{"formula": "KAu2P3", "sg": "C2/c, monoclinic", "xc": "r²SCAN+rVV10", "total magnetic moment per atom [μ_B/atom]": 0.00}
{"formula": "rhombohedral CrCl3", "sg": "R-3", "xc": "r²SCAN+U", "remark": "the magnetic order is undecided", "maximum local magnetic moment [μ_B]": 2.76, "volume magnetization μ0M [T]": 0.37, "ferromagnetic stabilization energy relative to the lowest competing magnetic order [meV per magnetic atom]": 0.0, "measured": "ordered moment = 2.86 μB (for Cr, at 5.5 K, by neutron diffraction, on a single crystal), saturation magnetisation = 0.39 T (BiI3 type)"}
{"formula": "SrBeI4", "sg": "P4/nbm, tetragonal", "xc": "hybrid DFT (HSE06)", "computed lowest direct bandgap [eV]": 4.26}
{"formula": "cubic perovskite thallium manganese trichloride", "sg": "Pm-3m, cubic", "xc": "r²SCANh", "electronic band gap (r2SCANh hybrid meta-GGA) [eV]": 4.71, "Eg,dir − Eg (r2SCANh) [eV]": 0.16}
{"formula": "La2Rh2PbSn3", "sg": "Amm2, orthorhombic", "xc": "DFT (r2SCAN)", "ΔHf [eV atom⁻¹]": -0.74}
{"formula": "Na2(ClO4)2·H2O", "sg": "C2/c, monoclinic", "xc": "r²SCAN+rVV10", "computed band gap [eV]": 6.34}
{"formula": "tantalum oxide nitride (TaON)", "sg": "Pca21, orthorhombic", "xc": "hybrid DFT (HSE06)", "computed band gap [eV]": 2.92, "measured": "TaON (P21/c): band gap = 2.5 eV"}
{"formula": "NbFe3Al6", "sg": "Pmm2, orthorhombic", "case": "temperature: 1200", "xc": "PET-OMat, by classical dynamics at 300 K", "linear thermal expansivity at 300 K by molecular dynamics using a universal machine-learned force field [10⁻⁶/K]": 12.5}
{"formula": "indium monochloride (InCl)", "sg": "Pnma, orthorhombic", "xc": "DFT-PBE", "computed band gap [eV]": 1.43}
{"formula": "Nb2NiOs5", "sg": "Pmmn, orthorhombic", "xc": "DFT (r2SCAN)", "crystallographic density Dx [g cm⁻³]": 17.16, "cohesive energy Ec [eV atom⁻¹]": 7.40, "total density of states (TDOS) at EF [per eV per atom]": 0.799}
{"formula": "LaNi", "sg": "Fm-3m, cubic", "xc": "DFT (r2SCAN)", "average volume per atom [Å³/atom]": 24.2}
{"formula": "Li3Mg3Ge2Si", "sg": "P-62m, hexagonal", "xc": "DFT-PBE", "ΔHf [eV atom⁻¹]": -0.26}
{"formula": "Na2ThGe2O7", "sg": "P-1", "xc": "DFT (r2SCAN)", "computed lowest direct bandgap [eV]": 4.38}
{"formula": "GdPt2Si2", "sg": "P4/nmm, tetragonal", "xc": "DFT (r2SCAN)", "ΔHf [eV atom⁻¹]": -1.15}
{"formula": "ThNH", "sg": "F-43m", "xc": "r²SCANh", "computed band gap [eV]": 3.39}
{"formula": "RaCa2Bi2", "sg": "Pnma, orthorhombic", "xc": "hybrid DFT (HSE06)", "computed band gap [eV]": 0.14}